First-principles data

PET-OMAD-S+D3(BJ) (machine-learned potential) predicts that monoclinic Ga1 In3 Se3 Te1 in Cm has a V/N of 27.6 Å³/atom.
SevenNet-0 (machine-learned potential) gives cubic Ba2 Mo1 O6 Zn1 in Fm-3m a V/N of 13.9 Å³/atom.
rigid-ion Morse (force field) predicts that hexagonal GeO₂ has a V/N of 16.6 Å³/atom. In experiments on it, the volume is 13.53 Å³/atom (diffraction).
MACE-MPA-0 (machine-learned potential) gives orthorhombic Nb1 Se4 V1 in Cmmm a V/N of 22.6 Å³/atom.
CHGNet 0.3.0 (machine-learned potential) predicts that CrF2 in P21/c has a V/N of 13.7 Å³/atom. Measurements on it find a volume of 12.96 Å³/atom (diffraction).
PBE+D3(BJ) gives zinc-blende InP in F-43m a V/N of 25.8 Å³/atom. In experiments on it, the volume is 25.41 Å³/atom (diffraction).
SevenNet-l3i5 (machine-learned potential) predicts that monoclinic Cr5Te8 in C2/m has a V/N of 25.4 Å³/atom.
r²SCAN gives rhombohedral Li1 Na1 Nb1 O6 Ta1 in R3 a V/N of 11.3 Å³/atom.
PBE gives cubic In3 N4 Zr1 in Pm-3m a V/N of 13.2 Å³/atom.
PBE+D3(BJ) predicts that orthorhombic Mo1 Se4 W1 in Pmma has a V/N of 19.8 Å³/atom.
PBEsol gives hexagonal Ca1 Zn5 in P6/mmm a V/N of 16.8 Å³/atom.
PBE predicts that trigonal Ge1 Si2 Sn1 in P3m1 has a V/N of 24.9 Å³/atom.
PET-MAD-S 1.6 (machine-learned potential) predicts that trigonal Ge1 Sn1 in P3m1 has a V/N of 29.3 Å³/atom.
PET-OMAD-S (machine-learned potential) predicts that orthorhombic Br3 Cl3 Cs2 Pb1 Sn1 in Cmmm has a V/N of 36.8 Å³/atom.
PBE gives monoclinic Al1 Ga1 S3 in C2/m a V/N of 19.5 Å³/atom.
PBE predicts that monoclinic C1 N1 Nb2 in C2/m has a V/N of 11.1 Å³/atom.
PET-OMAD-S (machine-learned potential) gives monoclinic C2 Ge4 Pb1 Sn5 in C2 a V/N of 24.3 Å³/atom.
PBEsol gives tetragonal S1 Te1 Zn2 in P-4m2 a V/N of 23.2 Å³/atom.
PBE gives B20 CoSi in P213 a V/N of 10.9 Å³/atom.
MACE-MPA-0 (machine-learned potential) predicts that tetragonal Ag1 Al2 Cu1 in P4mm has a V/N of 15.3 Å³/atom.
PET-OMat-S (machine-learned potential) predicts that HfMoC in P3m1 has a V/N of 14.2 Å³/atom.
MACE-MPA-0 (machine-learned potential) gives hexagonal Cd1 Cl1 H1 O1 in P6₃mc a V/N of 16.1 Å³/atom. Measurements on it find a volume of 14.87 Å³/atom (diffraction).
LDA gives orthorhombic Na2 Se3 in Cmc2₁ a V/N of 22.8 Å³/atom.
r²SCAN gives orthorhombic Al1 In2 N4 Y1 in Pmm2 a V/N of 12.2 Å³/atom.